Simulation summary

Compound & Space group & System & Theory & Remark & Result & experiment \\
\hline
ZnS & #156 & at 600 K & r²SCAN & - & upper cut-off frequency enclosing 50% of the integrated spectral thermal conductivity κ(ω) 48 cm^-1; upper cut-off frequency enclosing 90% of the integrated spectral thermal conductivity κ(ω) 109 cm^-1 & - \\
Er2CuB4O10 & P21/c & at 600 K & r²SCAN & - & lattice thermal conductivity κ_L 4.3 W m-1 K-1; lattice thermal conductivity κ_l in the absence of isotopic disorder 4.4 W m-1 K-1; lattice contribution to the thermal conductivity with 100 nm grains 3.4 W m-1 K-1; thermal diffusivity of the lattice 1.1 mm²/s; C_V 3.92 MJ/(m³ K); anharmonic phonon line width in % of frequency (heat-capacity-weighted average) 2.6 & - \\
alpha-cristobalite GeO2 & P41212 & - & HSE & - & electronic part of the relative permittivity (ε_el) 2.67; refractive index (RI) 1.64; birefringence magnitude 0.002; below-bandgap Fresnel reflectance 0.058; electronic polarisability 3.77 Å³ per formula unit & GeO2 (P42/mnm): electronic permittivity = 4.1 (in the basal plane); GeO2 (amorphous): refractive index = 1.607 (at 589 nm); GeO2 (hexagonal, P3121): size of the birefringence = 0.04 \\
InCu2BS4 & #82 & - & r²SCAN & - & elastic stiffness constant C11 125 GPa; elastic stiffness constant C12 69.1 GPa; elastic stiffness constant C13 77.4 GPa; elastic stiffness constant C33 133 GPa; elastic stiffness constant C44 50.8 GPa; elastic stiffness constant C66 48.9 GPa & - \\
RbNbO3 & P-1 & electrons & HSE06 + SOC & The electrons are so heavy that they may hop rather than move in bands, which the calculation assumes & Seebeck coefficient S at T = 600 K and doping concentration 1e+18 cm⁻³ -746 μV K⁻¹; Seebeck coefficient S at T = 600 K and doping concentration 1e+19 cm⁻³ -548 μV K⁻¹; Seebeck coefficient S at T = 600 K and doping concentration 1e+20 cm⁻³ -350 μV K⁻¹; Seebeck coefficient S at T = 600 K and doping concentration 1e+21 cm⁻³ -158 μV K⁻¹ & - \\
CsC4O2N2H3S & #12 & - & r²SCAN & - & dω/dP of the highest-frequency phonon 3.1 cm-1/GPa; mode Grüneisen parameter γ(ω_max) 0.01; B_0 10 GPa & - \\
BaS3 & P-421m & at 300 K & r²SCAN+rVV10 & - & median heat-carrier MFP 34 nm; median group velocity of heat-carrying phonons 2.5 km s⁻¹; median relaxation time τ of the heat carriers 11 ps & - \\
Sn9TiO20 & #12 & holes in the valence band & HSE06 + SOC & - & Seebeck coefficient S at T = 900 K and doping concentration 1e+18 cm⁻³ 687 μV K⁻¹; Seebeck coefficient S at T = 900 K and doping concentration 1e+19 cm⁻³ 488 μV K⁻¹; Seebeck coefficient S at T = 900 K and doping concentration 1e+20 cm⁻³ 292 μV K⁻¹; Seebeck coefficient S at T = 900 K and doping concentration 1e+21 cm⁻³ 110 μV K⁻¹ & - \\